As4 In2 Mg1 Sn1 (I4̄2m), +0.5% biaxial strain in the (001) plane by DFT-HSE06 (remark: without LO-TO splitting) -> highest-frequency Γ mode without LO–TO splitting 285 cm⁻¹
NiAs-type barium oxide, started as P63/mmc by DFT-r2SCAN (remark: without LO-TO splitting) -> highest-frequency Γ mode without LO–TO splitting 432 cm⁻¹ [experimental value: BaO (Fm-3m): highest zone-centre phonon = 146 cm⁻¹ (infrared TO mode)]
LiNbO3-type ZnSnO3 (R3c), +2.25% uniaxial strain along [0001] by DFT-PBEsol (remark: without LO-TO splitting) -> highest-frequency Γ mode without LO–TO splitting 659 cm⁻¹
NiZnSi (P42/mmc) by DFT-HSE06 (remark: without LO-TO splitting) -> highest-frequency Γ mode without LO–TO splitting 327 cm⁻¹
Co2 Rh1 Sn1 Y2 (C2/m), on the lattice of Y2Co2RhGe by DFT-PBEsol (remark: without LO-TO splitting) -> highest-frequency Γ mode without LO–TO splitting 362 cm⁻¹
ordered ZnSe₀.₂₅Te₀.₇₅ (P3m1) by DFT-PBEsol (remark: without LO-TO splitting) -> highest-frequency Γ mode without LO–TO splitting 220 cm⁻¹
ordered Sc₀.₂₅Ga₀.₅Al₀.₂₅N (Pmm2) by DFT-r2SCAN (remark: without LO-TO splitting) -> highest-frequency Γ mode without LO–TO splitting 732 cm⁻¹
magnesium hexafluorostannate (R3̄) by PET-OMat-S (machine-learned potential) (remark: without LO-TO splitting) -> highest-frequency Γ mode without LO–TO splitting 599 cm⁻¹
Ba1 O3 Sr2 (P3̄m1) by PET-OMat-S (machine-learned potential) (remark: without LO-TO splitting) -> highest-frequency Γ mode without LO–TO splitting 403 cm⁻¹
Ag1 S1 Se2 Sr1 Y1 (Cmcm) by PET-MAD-S 1.6+D3(BJ) (machine-learned potential) (remark: without LO-TO splitting) -> highest-frequency Γ mode without LO–TO splitting 256 cm⁻¹
Ni1 V2 (Fmmm), +2% biaxial strain in the (010) plane by DFT-HSE06 (remark: without LO-TO splitting) -> highest-frequency Γ mode without LO–TO splitting 296 cm⁻¹
ZrPtCu2 (Cmcm) by DFT-PBEsol (remark: without LO-TO splitting) -> highest-frequency Γ mode without LO–TO splitting 228 cm⁻¹
Ag1 Cu1 In2 Se2 Te2 (P1), +0.75% shear strain between [010] and [100] by MACE-MPA-0 (machine-learned potential) (remark: without LO-TO splitting) -> highest-frequency Γ mode without LO–TO splitting 184 cm⁻¹
ordered Ga₀.₇₅Al₀.₂₅As₀.₅Sb₀.₅ (P3m1), -1% biaxial strain in the (11-20) plane by DFT-PBEsol (remark: without LO-TO splitting) -> highest-frequency Γ mode without LO–TO splitting 351 cm⁻¹
Ag2Se3Mo3O16 (C2) by SevenNet-l3i5 (machine-learned potential) (remark: without LO-TO splitting) -> highest-frequency Γ mode without LO–TO splitting 945 cm⁻¹
Sc2ZnGeN4 (I-4), +2.4% biaxial strain in the (110) plane, other dimensions held by DFT-r2SCAN (remark: without LO-TO splitting) -> highest-frequency Γ mode without LO–TO splitting 659 cm⁻¹